r2SCAN predicts that ZrCo2Ge2 in No. 139 has a Zr-site V_zz of -1.97 ×10²¹ V/m², an asymmetry parameter of the electric field gradient at Zr of 0.93, a magnitude of the Zr quadrupole coupling constant of 8.37 MHz, a highest Zr NQR frequency of 2.24 MHz, a Co-site V_zz of -1.65 ×10²¹ V/m² and an asymmetry parameter of the electric field gradient at Co of 0.01.

r2SCAN+rVV10 predicts that P2Se in No. 11 has a formation energy per atom of -0.02 eV per atom.

r2SCAN+rVV10 predicts that GaPSe2S2 in No. 1 has a Ga 4s PDOS per atom integrated over occupied states of 1.0, a normalized first moment of the occupied Ga 4s projected density of states about the VBM of -7.48 eV, a Ga 4p PDOS per atom integrated over occupied states of 1.7, a P 3p PDOS per atom integrated over occupied states of 2.9, a Se 4p PDOS per atom integrated over occupied states of 4.3 and a normalized first moment of the occupied Se 4p projected density of states about the VBM of -2.28 eV.

When FePO4 (heterosite, Pnma) is measured, the refractive index is 1.91 (at 589 nm, greatest principal value, natural mineral, may contain Mn). When FePO4 (phase not stated) is measured, the refractive index is 1.77 (at 589 nm, greatest principal value). r2SCAN+U shifted to the HSE06 gap predicts that FePO4 in P6422 has a n_o(589 nm) of 1.68 and a refractive index n in the crystallographic c direction at λ = 589 nm of 1.70.

r2SCAN gives SrMgAu10 in No. 47 an unscreened Drude plasma energy of 5.38 eV, a smallest principal Drude plasma energy ħω_p of 4.47 eV, a plasmonic figure of merit −ε′/ε″ at 633 nm of 0.69, a solar absorptance α_s (opaque) of 31 %, a daylight transmittance of a 10 nm film of 38 % and an energy width ΔE of the hyperbolic window of 0.00 eV.

r2SCAN predicts that Hf2AlGe3 in Amm2 has an unscreened Drude plasma energy of 3.83 eV, a smallest principal Drude plasma energy ħω_p of 2.94 eV, a lowest plasmon frequency of 18.22 eV, a solar absorptance α_s (opaque) of 45 %, a daylight transmittance of a 10 nm film of 18 % and an energy width ΔE of the hyperbolic window of 0.00 eV.

r2SCAN+U gives Ti6O11 in P-1 an effective mass of electrons of 3.00 m₀.

r2SCAN predicts that Ru5Ir3 in No. 25 has an interband part of Im ε(ω) at a photon energy of 3 eV of 32 and an interband part of Im ε(ω) at a photon energy of 5 eV of 8.8.

r2SCAN gives Nb2Ru3In in P4/mmm a Nb 4d projected DOS at the Fermi level (states/eV per Nb atom) of 0.86, a Ru 4d projected DOS at the Fermi level (states/eV per Ru atom) of 0.63, an In 5s projected DOS at the Fermi level (states/eV per In atom) of 0.047 and an In 5p projected DOS at the Fermi level (states/eV per In atom) of 0.050.

r2SCAN predicts that Li6TeS2 in No. 139 has an effective mass of electrons of 0.42 m₀.

r2SCAN predicts that RuCuZnGa in No. 216 has an interband part of Im ε(ω) at a photon energy of 3 eV of 8.7 and an interband part of Im ε(ω) at a photon energy of 5 eV of 7.4.

r2SCAN+U+rVV10 shifted to the HSE06 gap predicts that PbFeCl5 in C2/c has a calculated absorption onset relative to the band gap of 0.06 eV, a direct absorption onset at α = 10 μm⁻¹ of 3.61 eV, a coefficient of direct absorption for 589 nm light of 2.9 per μm and an ideal solar cell efficiency for a 0.5 μm thick absorber with direct absorption only of 21.5 %.

r2SCAN+rVV10 predicts that C5H9CdClN2S3 in No. 2 has an E_hull of 226 meV per atom, a cohesion energy of 4.03 eV per atom and a mass per unit volume of 2.06 g/cm3.

r2SCAN predicts that Co4Rh in I4/m has an optical absorption per unit volume of a small spherical particle in water between 400 and 700 nm of 12 μm²/μm³ and an optical absorption per unit volume of a small spherical particle in water between 700 and 1350 nm of 4.0 μm²/μm³.

r2SCAN predicts that MnRh4Ga3 in No. 47 has a plasma frequency of 3.79 eV, an rms Fermi velocity ⟨v_F²⟩^(1/2) of 6.17 ×10⁵ m/s, a ρ·λ of 23.5 ×10⁻¹⁶ Ω m², an ω_p,min of 3.56 eV, a highest plasma frequency ω_p in any direction of 3.99 eV and a ρ_0λ along the best axis of 21.0 ×10⁻¹⁶ Ω m².

r2SCAN predicts that Ti5TaZn4 in P4/mmm has a plasma frequency of 1.87 eV, an rms Fermi velocity ⟨v_F²⟩^(1/2) of 1.98 ×10⁵ m/s, a ρ·λ of 30.4 ×10⁻¹⁶ Ω m², an ω_p,min of 1.05 eV, a highest plasma frequency ω_p in any direction of 2.17 eV and a ρ_0λ along the best axis of 23.2 ×10⁻¹⁶ Ω m².

In the lab, Sr2SiS4 (P21/m) shows a density of 3.23 g/cm³ (monoclinic, X-ray density). r2SCAN gives Sr2SiS4 in P21/m a shear modulus of elasticity of 18.4 GPa, a Young modulus of 47.6 GPa, a negative ratio of transverse to axial strain of 0.29, a mass per unit volume of 3.19 g/cm3, a B of 37.6 GPa and a universal anisotropy index A^U of 1.3.

r2SCAN+rVV10 predicts that Co3IrTe8 in No. 12 has a V/N of 23.0 Å3/atom.

r2SCAN predicts that tau-boride Co20Al3B6 (remark: metallic, and in good metals electrons carry most of the heat) has a κ_e at room temperature (Wiedemann–Franz, PBEsol) of 11 W/(m·K), a ratio of bulk to shear moduli (K/G) of 2.05, a longitudinal sound velocity of 6.86 km s⁻¹, a sound velocity v_T (shear mode) of 3.73 km s⁻¹, an average elastic wave velocity v_m of 4.16 km s⁻¹, a Debye temperature (Θ_D) of 580 K and a minimum lattice thermal conductivity of 1.8 W/(m·K).

r2SCAN gives Y2NiAl2 in No. 71 an Y-site V_zz of 2.53 ×10²¹ V/m², an asymmetry parameter of the electric field gradient at Y of 0.34, a Ni-site V_zz of 0.89 ×10²¹ V/m², an asymmetry parameter of the electric field gradient at Ni of 0.14, a magnitude of the Ni quadrupole coupling constant of 3.47 MHz and a highest Ni NQR frequency of 1.74 MHz.

HSE06 gives Na2ScNpTe4 in P2/m a calculated minimum direct energy gap of 1.45 eV.

In the lab, AgZn (Pm-3m) shows a volume of 15.72 Å³/atom (diffraction). r2SCAN gives AgZn in No. 65 a V/N of 15.5 Å3/atom.

r2SCAN+U+rVV10 predicts that VCl3·6H2O in No. 14 has a V-site V_zz of -6.47 ×10²¹ V/m², an asymmetry parameter of the electric field gradient at V of 0.88, a magnitude of the V quadrupole coupling constant of 8.13 MHz and a highest V NQR frequency of 1.60 MHz.

r2SCAN gives HfTiZn4 in No. 216 an optical absorption per unit volume of a small spherical particle in water between 400 and 700 nm of 17 μm²/μm³ and an optical absorption per unit volume of a small spherical particle in water between 700 and 1350 nm of 4.9 μm²/μm³.